Simulation summary

When Mg4VO5 (space group I4/m) is calculated with HSE (remark: not the ground state), the enthalpy of formation is -2.7 eV/atom.

We ran LDA on CsK2Nb3O9 (space group P3m1) (remark: doubtful: it includes the strain energy of another functional's geometry) and found that its mixing energy relative to KNbO3 and CsNbO3 in the R3m structure is 14.95 meV per atom.

When barium triselenide (space group Cmcm) is calculated with r²SCAN, the V/N is 34 Å³/atom. As measured, BaSe3 (P-421m) has a volume of 28.15 Å³/atom (diffraction).

We ran HISS on In2Al3AsBi4 (space group R3m) and found that its V/N is 32 Å³/atom.

When CaGeN (space group P4/nmm) (uniaxial strain ε = +1% along [001]) is calculated with HISS (remark: without LO-TO splitting), the maximum zone-center phonon frequency (no LO-TO splitting) is 777 cm-1.

When Ag2CuGaF6 (space group C2/m) is calculated with PBEsol+D3(BJ), the enthalpy of formation is -1.6 eV/atom.

We ran HSE06+D3(BJ) on PtCl3I (space group C2/m) (+2.4% biaxial strain in the (001) plane) and found that its computed minimum vertical band gap is 1.254 eV.

When CdB2GeO6 (space group R-3) is calculated with GGA-PBEsol, the min. optical phonon freq. at Γ (imag. as negative) is 140.9 cm-1, the average high-frequency dielectric constant is 3.697, the lattice thermal conductivity at room temperature, averaged over x, y and z is 10.06 W/m·K, the lattice thermal conductivity perpendicular to the c axis at room temperature is 11.54 W/m·K, the lattice thermal conductivity in the c direction at room temperature is 7.107 W/m·K and the isotropic average of the lattice thermal conductivity tensor at room temperature in the absence of isotopic disorder is 10.34 W/m·K.

When TiMnPb (space group P63/mmc) is calculated with MACE-MPA-0 (machine-learned potential), the V/N is 18 Å³/atom.

We ran HSE on GdAgO2 (space group R-3m) and found that its computed energy band gap is 3.7 eV.

We ran r²SCAN on ordered AlP0.5As0.5 (space group R-3m) and found that its enthalpy of formation is -0.3 eV/atom.

When Sb2Se2Te (space group R3m) (uniaxial strain ε = -2% along [0001]) is calculated with LDA (remark: without LO-TO splitting), the maximum zone-center phonon frequency (no LO-TO splitting) is 189 cm-1.

We ran HSE on gadolinium hexaboride (space group Pm-3m) and found that its V/N is 10 Å³/atom. As measured, it has a volume of 9.93 Å³/atom (diffraction).

When Nb2W3Cr4 (space group P-3m1) is calculated with GGA-PBEsol (remark: doubtful), the average DOS within approximately ±0.2 eV of the Fermi level is 0.461 states/eV per atom.

When LiCuAl2Te4 (space group I-4) is calculated with r2SCAN+D4, the computed energy band gap is 2.0 eV.

We ran rVV10 on HfSn2SSe5 (space group P3m1) and found that its directionally averaged hole effective mass (harmonic mean) is 0.655 m_0.

When ZrBiSe (space group Immm) is calculated with LDA, the V/N is 24 Å³/atom.

When chalcopyrite GaP0.5As0.5 is calculated with GW (G0W0 from HSE06), the computed minimum vertical band gap is 2.249 eV. Experimentally, GaP0.5As0.5 (alloy, F-43m) has a smallest direct gap of 2.04 eV (polycrystal, 1e+17 carriers per cm³, 300 K, electroreflectance).

When HgHfI6 (space group R-3) is calculated with HSE, the computed minimum vertical band gap is 1.706 eV.

We ran r²SCAN on HfNi5 (space group Cmmm) (+3% biaxial strain in the (100) plane) and found that its min. optical phonon freq. at Γ (imag. as negative) is 119.0 cm-1.

We ran GGA-PBEsol on CsRb3S2 (space group P-4m2) and found that its incompressibility is 17 GPa.

When Cs2HfCl4Br2 (space group C2/m) is calculated with PET-OMAD-S (machine-learned potential), the min. optical phonon freq. at Γ (imag. as negative) is 33.96 cm-1.

We ran AM05 on Mo2Co3Cu (space group R-3m) and found that its average DOS within approximately ±0.2 eV of the Fermi level is 1.506 states/eV per atom, its degree of spin polarisation around E_F is -20.47 % and its highest spin moment of any atom is 0.526 μ_B.

We ran PET-OMAD-S (machine-learned potential) on Y4Sn2N (space group I4/mmm) and found that its incompressibility is 78 GPa.